Simulation summary

* TlBiS2 in R-3m: r²SCAN (remark: without LO-TO splitting) top zone-centre optical mode 244 cm^-1
* K2PtCl6-type Rb2WCl6: GGA-PBEsol volume 27 Å3/atom; vs measured: volume = 27.42 Å³/atom (293 K, diffraction)
* B2 RuTi in Pm-3m: PET-OMat-S (machine-learned potential) volume 15 Å3/atom; vs measured: volume = 14.42 Å³/atom (diffraction)
* Au2CuIn in P4/mmm: GGA-PBE lowest zone-centre optic mode frequency (negative when imaginary) 41.06 cm^-1
* MgSn2CdS4 in Cmmm, at 4 GPa: GGA-PBE volume 21 Å3/atom
* CaPbZr2O6 in Pmm2: r2SCAN+rVV10 (remark: doubtful) harmonic mean of the directional hole effective masses 2.310 m0
* GaAlAsSb in P3m1, at 0.5 GPa: CHGNet 0.3.0 (machine-learned potential) volume 26 Å3/atom
* In3P2As in Cm: r²SCAN average In-site bond length (4 nearest neighbors) 2.586 angstrom
* Ba2HfPbO6 in P4/mmm: HSEsol calculated Eg (direct) 2.028 eV
* Ba2AlTaO6 in P4/mmm, -1% biaxial strain in the (001) plane: MACE-MPA-0 (machine-learned potential) volume 13 Å3/atom
* Zn2Al5 in C2/m, +3% biaxial strain in the (001) plane, other dimensions held: GGA-PBE calculated band gap Eg 0.0 eV
* YGa2 in P6/mmm: LAK average DOS within approximately ±0.2 eV of the Fermi level 0.365 states/eV per atom, ⟨vF⟩ 6.972 10⁵ m/s
* CoCu in P-6m2: GGA-PBEsol unit-cell edge length a 2.454 angstrom, cell length c 4.175 angstrom, density 9.339 g/cc, mean distance to the closest neighbouring atom 2.454 angstrom, shortest interatomic distance involving Cu 2.454 angstrom
* In2SeS in P-6m2, +1.6% biaxial strain in the (0001) plane, other dimensions held: PBE+D3 calculated Eg (direct) 0.148 eV
* Al5P3As2 in I-4m2: PBEsol+D3(BJ) C13 63.73 GPa, C33 119.9 GPa, C44 55.97 GPa, Poisson's ratio νH in the Hill approximation 0.279, HV (empirical estimate) 6.468 GPa, longitudinal sound velocity vl (polycrystalline) 6.872 km/s
* CaH4As2O8 in P-1: GGA-PBEsol calculated Eg (direct) 3.865 eV
* CuPt-ordered Ga2PAs in R3m, +2.25% biaxial strain in the (0001) plane, other dimensions held: GGA-PBE electron effective mass 0.03 m0
* SnSi2O6 in C2, -1% uniaxial strain along [100]: GGA-PBE volume 15 Å3/atom
* MnFeNi2 in Pmmm, -2% biaxial strain in the (001) plane: GGA-PBEsol average DOS within approximately ±0.4 eV of the Fermi level 0.977 states/eV per atom, largest atomic spin magnetic moment 2.672 Bohr magnetons, E_strained − E_unstrained 12.74 meV/atom, mean biaxial stress (tension positive) -9.140 GPa
* Cd2SeTe in P3m1: HSE06@PBE calculated Eg (direct) 0.825 eV
* PbSeO3, two-dimensional structure: WC ionization potential (IP) 6.0 eV
* Zn3MoN4 in Pm: PET-OMAD-S (machine-learned potential) E − E(Pmn21 ordering) 153.7 meV/atom
* NbCo2 in P6422, at 4.5 GPa: GGA-PBE average DOS within approximately ±0.2 eV of the Fermi level 1.219 states/eV per atom, spin polarisation in the vicinity of the Fermi level -34.27 %, largest atomic spin magnetic moment 0.223 Bohr magnetons
* PtCu3 in P2/m: GGA-PBE heat of formation 0.0 eV/atom; vs measured: PtCu3 (Pm-3m): formation enthalpy = -43.19 kJ/mol (powder, direct synthesis calorimetry)
* Pb2CoZnS4 in P4/mmm: optB86b-vdW total magnetic moment per atom 0.2 μB per atom
* Ga3PAsSb in Imm2: GGA-PBEsol (remark: doubtful: the gap is so narrow that the bands may be inverted) electron effective mass 0.03 m0
* orthorhombic MgGeN2 in Pna21: GGA-PBE static relative permittivity 9
* α-quartz SiO2 in P3221, +2% uniaxial strain along [1-100]: non-SCC DFTB (tight binding) volume 12 Å3/atom; vs measured: unstrained SiO2 (P3121): volume = 12.62 Å³/atom (diffraction)
* NbTa in P4/mmm: GGA-PBE (remark: without LO-TO splitting) top zone-centre optical mode 183 cm^-1
* MoSTe in R3m: PBE0@PBE calculated Eg (direct) 2.493 eV
* Sr2TiRuO6 in P4/mmm: LDA (remark: doubtful) total magnetic moment per atom 0.0 μB per atom
* In2Ga2PSbAs2 in C2, +1.5% uniaxial strain along [010]: GGA-PBE longest P bond length in the first coordination shell 2.595 angstrom, strain averaged over the two transverse directions -0.471 %